{"formula": "Hf₆FeNi", "sg": "C2/m", "case": "neutral H interstitial, supercell size: 32 atoms, reference: pure elements", "xc": "GGA-PBEsol", "formation enthalpy [eV]": -0.72}
{"formula": "(001)-oriented Sc₂N surface", "sg": "I4₁/amd", "case": "film thickness 11.8 Å", "xc": "r²SCAN", "density of states within about 0.2 eV of the Fermi energy [states/eV per atom]": 0.963}
{"formula": "(010)-oriented MnPdTe₄ surface", "sg": "C2/m", "case": "film thickness 4.0 Å", "xc": "HLE17", "remark": "doubtful", "E_vac − E_F [eV]": 5.46}
{"formula": "(100)-oriented Ti₂Ga₅ surface", "sg": "P4/mbm", "case": "film thickness 9.0 Å", "xc": "PBEsol+D3(BJ)+SOC", "E_vac − E_F [eV]": 3.93}
{"formula": "RbAgZnSe2", "sg": "C2/m", "case": "In substituting for Zn, 1 in 6", "xc": "SCAN+rVV10", "calculated largest spacing between adjacent energy levels near the Fermi level [eV]": 1.260, "calculated energy of the lowest unoccupied state relative to the highest occupied state [eV]": 0.000}
{"formula": "C15 NbCr₂", "sg": "Fd3̄m", "case": "Ru substitutional on Cr, 1-in-16 replacement", "xc": "HSE06", "density of states within about 0.4 eV of the Fermi energy [states/eV per atom]": 0.762}
{"formula": "Ga₄Al₄NP₇", "sg": "P1", "case": "Pb substitutional on Ga (site 3 of 4), 1-in-8 replacement", "xc": "LDA", "remark": "doubtful: the moment doesn't fit the electron count, so bands are partly filled on this k-mesh", "net μ_spin per cell [Bohr magnetons]": 0.555, "maximum local spin moment [Bohr magnetons]": 0.128}
{"formula": "NaLa₂TaO₆", "sg": "R3", "case": "F substitutional on O (site 1 of 2), 1-in-24 replacement", "xc": "HISS", "calculated largest spacing between adjacent energy levels near the Fermi level [eV]": 4.590, "calculated energy of the lowest unoccupied state relative to the highest occupied state [eV]": 2.055, "net μ_spin per cell [Bohr magnetons]": 1, "maximum local spin moment [Bohr magnetons]": 0.378}
{"formula": "(110)-oriented Ti₂TaNi surface", "sg": "P4/mmm", "case": "film thickness 8.4 Å", "xc": "GGA-PBEsol", "density of states within about 0.2 eV of the Fermi energy [states/eV per atom]": 1.273}
{"formula": "Y₅AuTe₄", "case": "(001)-cut slab, film thickness ~9 Å, plane indexed on the ordered lattice, Sc replacing the outermost Y atoms", "xc": "GGA-PBEsol", "mean NN distance [Å]": 2.836, "separation of the outermost nuclei along the surface normal [Å]": 6.272, "substituent–host NN distance in the slab [Å]": 2.610}
{"formula": "Ca₆AgGa₅", "sg": "Cmmm", "xc": "GGA-PBEsol", "ΔH_f [eV atom⁻¹]": -0.43}
{"formula": "(100)-oriented BeCd₃Te₄ surface", "sg": "I4̄2m", "case": "film thickness 15.7 Å", "xc": "HSE06", "surface energy γ [J/m2]": 0.69}
{"formula": "CsCdTlCl₆", "sg": "P312", "xc": "HISS", "calculated E_g [eV]": 4.30}
{"formula": "titanium trisulfide", "sg": "P2₁/m", "case": "Pb substitutional on S (site 3 of 3), 1-in-24 replacement", "measured": "undoped TiS3 (P21/m): band gap 1.07 eV (optical absorption)", "xc": "DD-r2SCANH", "calculated largest spacing between adjacent energy levels near the Fermi level [eV]": 0.469, "calculated energy of the lowest unoccupied state relative to the highest occupied state [eV]": 0.469, "net μ_spin per cell [Bohr magnetons]": 2, "maximum local spin moment [Bohr magnetons]": 0.495}
{"formula": "UPdCu₄", "sg": "F4̄3m", "xc": "r²SCAN", "calculated largest spacing between adjacent energy levels near the Fermi level [eV]": 0.210, "calculated energy of the lowest unoccupied state relative to the highest occupied state [eV]": 0.210}
{"formula": "(010)-oriented K₂MgH₃F surface", "sg": "Immm", "case": "film thickness 10.1 Å", "xc": "GGA-PBEsol", "ionization potential (IP) [eV]": 3.59}
{"formula": "padmaite (PdBiSe)", "case": "neutral H interstitial, simulation box of 24 atoms", "xc": "HISS", "density of states within about 0.4 eV of the Fermi energy [states/eV per atom]": 0.287}
{"formula": "strontium hexaboride", "sg": "Pm3̄m", "case": "Ba substitutional on Sr, 1-in-8 replacement", "measured": "undoped SrB6 (cubic hexaboride (CaB6 type), Pm-3m): band gap 1.0 eV (20 K, ARPES)", "xc": "HSE06", "calculated largest spacing between adjacent energy levels near the Fermi level [eV]": 0.365, "calculated energy of the lowest unoccupied state relative to the highest occupied state [eV]": 0.365}
{"formula": "MoCu5", "sg": "P4/mmm", "case": "(110) surface, 7.2 Å film", "xc": "r²SCAN", "mean NN distance [Å]": 2.470, "slab thickness between the outermost nuclei [Å]": 5.369, "min. internuclear distance [Å]": 2.418}
{"formula": "Sr₅CaSe₆", "sg": "P6̄2m", "xc": "GGA-PBEsol", "ΔH_f [eV atom⁻¹]": -1.95}
{"formula": "Ti₅Ga₂Sn", "sg": "Fmmm", "xc": "GGA-PBEsol", "density of states within about 0.4 eV of the Fermi energy [states/eV per atom]": 1.239}
{"formula": "TaNi₉Sb₂", "sg": "P4/mmm", "xc": "GGA-PBEsol", "density of states within about 0.4 eV of the Fermi energy [states/eV per atom]": 0.661}
{"formula": "Sb₆Se₂Te₇", "sg": "Cm", "case": "neutral Te-on-Se antisite (6-fold site), supercell size: 45 atoms, reference: pure elements", "xc": "HSE06+D3(BJ)", "remark": "doubtful: it includes the strain energy of another functional's geometry", "formation enthalpy [eV]": 0.20}
{"formula": "BeCdSe2", "sg": "I-42d", "case": "neutral Cd vacancy, 32-atom cell", "xc": "mTASK", "net μ_spin per cell [Bohr magnetons]": 2, "maximum local spin moment [Bohr magnetons]": 0.326}
{"formula": "RbAgS3", "sg": "C2/c", "case": "(001) surface, 10.5 Å film", "xc": "GGA-PBEsol", "ionization potential (IP) [eV]": 4.62}
{"formula": "Na₂LaO₆I", "sg": "R3̄", "xc": "LDA", "calculated largest spacing between adjacent energy levels near the Fermi level [eV]": 2.576, "calculated energy of the lowest unoccupied state relative to the highest occupied state [eV]": 2.576}
{"formula": "Ti₂CrCN₂", "sg": "I4mm", "case": "neutral Cr vacancy, supercell size: 30 atoms, reference: pure elements", "xc": "r²SCAN", "remark": "not the ground state", "formation enthalpy [eV]": 1.91}
{"formula": "orthorhombic CaVO₃", "sg": "Pnma", "xc": "GGA-PBEsol", "average volume per atom [Å³ per atom]": 10.4}
{"formula": "(100)-oriented HfTa₂N surface", "sg": "P4/nmm", "case": "film thickness 4.9 Å", "xc": "r²SCAN", "mean NN distance [Å]": 2.237, "slab thickness between the outermost nuclei [Å]": 3.124, "min. internuclear distance [Å]": 1.976}
{"formula": "CaAuInGa", "sg": "C2/m", "xc": "PET-OMat-S (machine-learned potential)", "bulk modulus [GPa]": 56}
{"formula": "lithium hexachloroiridate(IV)", "sg": "R3̄", "case": "S substitutional on Cl, 16.7% S doping", "xc": "HSE06", "net μ_spin per cell [Bohr magnetons]": 2, "maximum local spin moment [Bohr magnetons]": 0.775}
{"formula": "Nb2CuAl3", "sg": "P63/mmc", "case": "(10-10) surface, 13.3 Å film", "xc": "HISS", "calculated E_g [eV]": 0.00}